Computed values

optB88-vdW run on MgReSbBi (I4/mmm, no. 139), at 2 GPa finished: calculated bandgap = 0.0 eV
PBE+D3(BJ) run on CuAlCl2Br2 (Cm, no. 8), +1% uniaxial strain along [010] finished: calculated bandgap = 1.5 eV; vs lab value: unstrained CuAlCl2Br2 (alloy, P-42c): optical gap 4.39 eV (diffuse reflectance onset)
HSE03 run on Ge2ScGaTe5 (P3m1, no. 156) finished: calculated bandgap = 0.0 eV
HSE06 run on ScTaO4 (P-4m2, no. 115) finished: calculated bandgap = 4.1 eV
GW (G0W0 from LDA) run on tetragonal PbTiO3 (P4mm), +0.5% biaxial strain in the (001) plane finished: calculated bandgap = 3.5 eV
PBE0 run on Y2ScAlN4 (R-3m) finished: calculated bandgap = 1.8 eV
HSE06 run on LaBi2O4Cl (P4/mmm, no. 123), on the lattice of YBi2O4Cl finished: calculated bandgap = 2.3 eV; vs lab value: unstrained LaBi2O4Cl (P21/c): band gap 2.79 eV (powder, optical absorption edge)
PBE+D3(BJ) run on ordered GaSe0.25S0.75 (P3m1, no. 156), +1.5% biaxial strain in the (0001) plane finished: calculated bandgap = 1.0 eV
HSE06@PBE run on GeSi5N8 (Pm), -3% biaxial strain in the (001) plane, other dimensions held finished: calculated bandgap = 5.9 eV
WC run on GaBSb2 (P-4m2, no. 115) finished: calculated bandgap = 0.0 eV
r2SCAN run on GaAl5As6 (Cm, no. 8), +2% uniaxial strain along [100] finished: calculated bandgap = 1.4 eV
HSE06 run on ordered AlSe0.5S0.5 (P-6m2, no. 187) finished: calculated bandgap = 1.9 eV
PBE run on ScInGa2O6 (R3, no. 146), +4.5% shear strain between [1-100] and [11-20] finished: calculated bandgap = 2.8 eV
LDA (VWN) run on cubic CaZrO3 (Pm-3m) finished: calculated bandgap = 3.2 eV
PBEsol run on SrCu2Ga (R-3m), +1% uniaxial strain along [0001], other dimensions held finished: calculated bandgap = 0.0 eV
PBE run on LiNbNCl (P-6m2, no. 187), at 6 GPa finished: calculated bandgap = 0.0 eV